DFT results

InSb3STe5 (Cm, #8) by rVV10 (remark: doubtful: the gap is so narrow that the bands may be crossed or inverted) → calculated band-gap energy 0.11 eV
NbAu2 (I4/mmm), (001) surface, 18.1 Å film by HSE06 hybrid DFT → calculated band-gap energy 0.00 eV
GdSeO3Cl (Pnma), (010) surface, 7.0 Å film by HISS → calculated band-gap energy 6.57 eV
MgZrZn2(110) surface (P4/mmm, #123), t_film = 10.9 Å by HSE06 hybrid DFT → calculated band-gap energy 0.00 eV
IrAl3(100) surface (Pnma, #62), t_film = 10.6 Å by HSE06 hybrid DFT → calculated band-gap energy 0.00 eV
Mg2Cd3Te5(11-20) surface (R3m, #160), t_film = 6.9 Å by PBEsol+D3 → calculated band-gap energy 1.97 eV; vs experimental value: Cd0.6Mg0.4Te (alloy, F-43m): band gap 2.35 eV (film, 5 K)
Rh4CuNiAl6 (C2/m, #12) by HISS → calculated band-gap energy 0.00 eV
TiW2CrN2(110) surface (P4mm, #99), t_film = 6.3 Å by r2SCAN meta-GGA → calculated band-gap energy 0.00 eV
InGa4Al(110) surface (C2/m, #12), t_film = 11.8 Å by r2SCAN meta-GGA → calculated band-gap energy 0.00 eV
NbRh3 (Pm-3m), (311) surface, 7.0 Å film by HSE06 hybrid DFT → calculated band-gap energy 0.00 eV
Cs2CrF6, (110) film, about 13 Å thick, with Br for the outermost F by DFT (PBEsol) → calculated band-gap energy 0.00 eV
mercury(II) selenide (Pmn2_1, #31) by HSE06 hybrid DFT → calculated band-gap energy 0.72 eV; vs experimental value: HgSe (F-43m): band gap 0.0 eV (zero-gap material)